* HfW (Fd-3m): PBEsol volume 17.7 Å³/atom
* AlBAs2 (P-4m2): r2SCAN volume 18.0 Å³/atom
* Ag2CaPbCl6 (R3): r2SCAN volume 26.9 Å³/atom
* CsNbO3 (R3m): MACE-MPA-0 (machine-learned potential) volume 16.0 Å³/atom; vs experiment: CsNbO3 (P21/c): volume = 18.67 Å³/atom (diffraction)